How well do first-principles methods describe Ca2Al2Sn2O9 (Pbcn)?

Volume. Calculations give 12.3 Å³/atom with HSE, 12.18 Å³/atom with r²SCAN+rVV10 and 12.3 Å³/atom with r²SCAN. In the lab it is 12.25 Å³/atom (293 K, diffraction).